{"formula": "rubidium silver niobium sulfide (Rb2AgNbS4)", "case": "thin (010)-oriented layer, ~14 Å thick", "xc": "HISS+SOC", "calculated energy gap [eV]": 2.92}
{"formula": "tungsten molybdenum carbide (WMo3C2)", "sg": "P2", "xc": "HSE12s", "DOS within ~0.4 eV of EF [states/eV per atom]": 0.446}
{"formula": "CaYAu2Ga4", "sg": "Amm2", "case": "neutral Ga vacancy (site 1 of 2), 32-atom cell", "xc": "vdW-DF-C09", "DOS within ~0.4 eV of EF [states/eV per atom]": 0.344}
{"formula": "intermetallic La12AgAl3", "sg": "P4/mmm", "case": "gallium substitutional on aluminum (Ga_Al) (site 2 of 2), 1/6 substitution", "xc": "DFT (r2SCAN)", "DOS within ~0.4 eV of EF [states/eV per atom]": 1.183}
{"formula": "Mg2Cd3Se2Te3(100) surface", "sg": "I-4m2", "case": "8.9 Å thin film", "xc": "WC", "calculated min. direct gap [eV]": 1.734}
{"formula": "NbGa11Se18", "sg": "P1", "xc": "PBEsol0", "calculated widest gap in the density of states around EF [eV]": 2.024, "calculated gap between the highest occupied and lowest unoccupied levels [eV]": 2.024, "maximum atom-resolved spin moment [μ_B]": 1.270}
{"formula": "niobium sulfide (Nb3S4)", "sg": "P-3m1", "xc": "optB88-vdW", "DOS within ~0.4 eV of EF [states/eV per atom]": 0.328}
{"formula": "zirconium aluminum carbide (Zr3AlC)", "sg": "Cmcm", "xc": "DFT (r2SCAN)", "lattice constant a [Å]": 3.409, "lattice parameter b [Å]": 11.68, "unit cell dimension c [Å]": 9.147}
{"formula": "RuPdGa2", "sg": "P4/mmm", "case": "(110) surface, 10.8 Å film", "xc": "mBEEF", "work function [eV]": 4.88}
{"formula": "Pd6BC", "sg": "P312", "xc": "PET-OMAD-S (machine-learned potential)", "ΔHf [eV atom⁻¹]": -0.06}
{"formula": "zinc cadmium selenide (Zn3CdSe4)", "sg": "Amm2", "xc": "DFT (r2SCAN)", "calculated energy gap [eV]": 1.60, "experimental value": "Zn3CdSe4 (alloy, F-43m): band gap = 2.46 eV (film, 15 K, photoluminescence)"}
{"formula": "intermetallic TiTa2Mo(010) surface", "sg": "Immm", "case": "4.6 Å thin film", "xc": "r2SCAN+SOC", "surface energy σ [J/m2]": 2.49}